DFT results

rutile SnO<sub>2</sub> [P4<sub>2</sub>/mnm, tetragonal], substitutional Cu impurity at the Sn site, sublattice concentration 1/8
functional: DFT (PBEsol)
remark: doubtful: the moment doesn't fit the electron count, so bands are partly filled on this k-mesh
net spin moment of the cell: 0.532 μB
largest spin moment on one atom: 0.212 μB

MnNi<sub>2</sub>S<sub>6</sub> [C2/m, monoclinic], two-dimensional (2D) nanosheet, 1-layer
functional: HISS
theoretical band gap: 0.78 eV

Ag<sub>3</sub>ZnIn<sub>8</sub> [Pm-3m, cubic], (111)-oriented surface, 11.3 Å slab
functional: DFT (PBEsol)
work function: 4.06 eV

HfTi<sub>2</sub>GeO<sub>8</sub> [Pmm2, orthorhombic], substitutional Sb impurity at the Ge site, sublattice concentration 1/4
functional: HSE06 hybrid DFT
theoretical widest gap near the Fermi level: 3.673 eV
theoretical gap between filled and empty levels: 0.000 eV

Ti3HfCN3 [Amm2], neutral C vacancy, 32-atom cell
functional: r2SCAN meta-GGA
density of states within about 0.4 eV of the Fermi level: 0.379 states/eV per atom

LaRuAsO [P4/nmm, tetragonal], (100)-oriented surface, 4.1 Å slab
functional: PBEsol+DMFT
largest lasting moment of a d shell in the paramagnet: 0.279 μB
largest instantaneous moment of a d shell: 1.526 μB

Zr<sub>3</sub>TiTe<sub>8</sub>, substitutional As impurity at the Te site (next to 1 Ti and 2 Zr) in a sheet, sublattice concentration 1/24
functional: HSE06 hybrid DFT
remark: doubtful: it includes the strain energy of another functional's geometry
substitution energy: 0.83 eV

ordered ZnS₀.₂₅Se₀.₂₅Te₀.₅ [R3m, #160], substitutional Sb impurity at the Zn site (SbZn) (next to 3 S and 1 Te), on 1 of 16 sublattice sites
functional: r2SCAN+D3(BJ)
net spin moment of the cell: 1 μB
largest spin moment on one atom: 0.328 μB

Sc<sub>2</sub>SeS [P6<sub>3</sub>/mmc, hexagonal], substitutional Br impurity at the Se site, sublattice concentration 1/8
functional: r2SCAN+rVV10+SOC
density of states within about 0.4 eV of the Fermi level: 0.412 states/eV per atom

Sr3HfFeRuO9 [P3m1]
functional: HSE06 hybrid DFT
largest spin moment on one atom: 1.990 μB

ilmenite-type MgGeO<sub>3</sub>, substitutional W impurity at the Ge site, sublattice concentration 1/8
functional: DFT-LDA
remark: doubtful: it includes the strain energy of another functional's geometry
substitution energy: 1.76 eV

Pd<sub>2</sub>ZnIn [P4/mmm, tetragonal], neutral vacancy on the Zn sublattice, 32 atoms per supercell, pure elements as reference
functional: HSE06 hybrid DFT
remark: doubtful: it includes the strain energy of another functional's geometry
defect formation energy: 1.70 eV

RbKPtTe<sub>2</sub> [Imm2, orthorhombic]
functional: r2SCAN meta-GGA
energy of formation: -0.96 eV per atom

WZ InP
functional: HSE06 hybrid DFT
theoretical widest gap near the Fermi level: 1.450 eV
theoretical gap between filled and empty levels: 1.450 eV
observed: InP (P63mc): band gap = 1.42 eV (nanostructure, 300 K, photoluminescence)

Ti<sub>3</sub>Rh<sub>2</sub>Pd [P4/mmm, tetragonal], (110)-oriented surface, 4.1 Å slab
functional: r2SCAN meta-GGA
mean distance to the nearest neighbour: 2.558 Å
distance between the film's outermost nuclei: 2.218 Å
shortest distance between two atoms: 2.524 Å

LaRh2Si2N [I4/mmm], (100) surface, 6.0 Å film
functional: DFT (PBEsol)
density of states within about 0.2 eV of the Fermi level: 0.606 states/eV per atom

D03 Fe<sub>3</sub>Ga [Fm-3m, cubic], substitutional Zr impurity at the Fe site (next to 8 Fe), sublattice concentration 1/24
functional: MS1
remark: doubtful: it includes the strain energy of another functional's geometry
substitution energy: -0.17 eV

Sr2AgGa [Amm2], (010) surface, 6.8 Å film
functional: r2SCAN meta-GGA
mean distance to the nearest neighbour: 2.957 Å
distance between the film's outermost nuclei: 4.583 Å
shortest distance between two atoms: 2.636 Å

Ti<sub>2</sub>ZnSn [P4/mmm, tetragonal], substitutional Pb impurity at the Sn site, sublattice concentration 1/8
functional: HSE06 hybrid DFT
density of states within about 0.4 eV of the Fermi level: 0.507 states/eV per atom

NbCrPt<sub>6</sub> [P4/mmm, tetragonal], neutral vacancy on the Nb sublattice, supercell of 32 atoms
functional: r2SCAN meta-GGA
mean outward shift of the defect site's first shell of neighbours: -0.008 Å
largest shift of a host atom: 0.027 Å

Ag3Cu [P4/nmm], (100) surface, 4.3 Å film
functional: HSE06 hybrid DFT
work function: 4.14 eV

Hg4SSe3 [Amm2]
functional: PBEsol+D3(BJ)
remark: doubtful: it includes the strain energy of another functional's geometry
energy of formation: -0.13 eV per atom

A15 Cr<sub>3</sub>Si, substitutional Na impurity at the Si site, sublattice concentration 1/8
functional: r2SCAN meta-GGA
substitution energy: 6.73 eV

MgMoF6 [C2/m], sheet, 1 layer
functional: rVV10
energy of formation: -2.89 eV per atom

Zr<sub>4</sub>Pt<sub>4</sub>SnGeSi<sub>2</sub> [Pm, monoclinic]
functional: PBE0
bulk modulus: 163 GPa

Rb<sub>2</sub>AgBr<sub>3</sub> [Pnma, orthorhombic], neutral vacancy on the Ag sublattice, 48 atoms per supercell, pure elements as reference
functional: DFT (PBEsol)
defect formation energy: 1.28 eV

Pd<sub>2</sub>NiSn<sub>4</sub> [R-3m, rhombohedral]
functional: HSE06 hybrid DFT
density of states within about 0.2 eV of the Fermi level: 0.293 states/eV per atom

NpTe [Fm-3m], (110) surface, 4.3 Å film
functional: HSE06 hybrid DFT
work function: 3.42 eV

NiBiSe, (001) film, about 9 Å thick, with In for the outermost Bi
functional: DFT-LDA
work function: 4.43 eV

Nb<sub>3</sub>Rh [Pm-3n, cubic], substitutional Mo impurity at the Nb site, sublattice concentration 1/24
functional: r2SCAN+SOC
remark: doubtful: it includes the strain energy of another functional's geometry
substitution energy: 0.45 eV

Hf<sub>4</sub>Rh<sub>3</sub>Zn [I4/mmm, tetragonal], (100)-oriented surface, 4.6 Å slab
functional: DFT (PBEsol)
theoretical band gap: 0.00 eV

Cu<sub>2</sub>SnCl<sub>6</sub> [R-3, rhombohedral], two-dimensional (2D) nanosheet, 1-layer
functional: r2SCAN+rVV10
electron affinity: 4.96 eV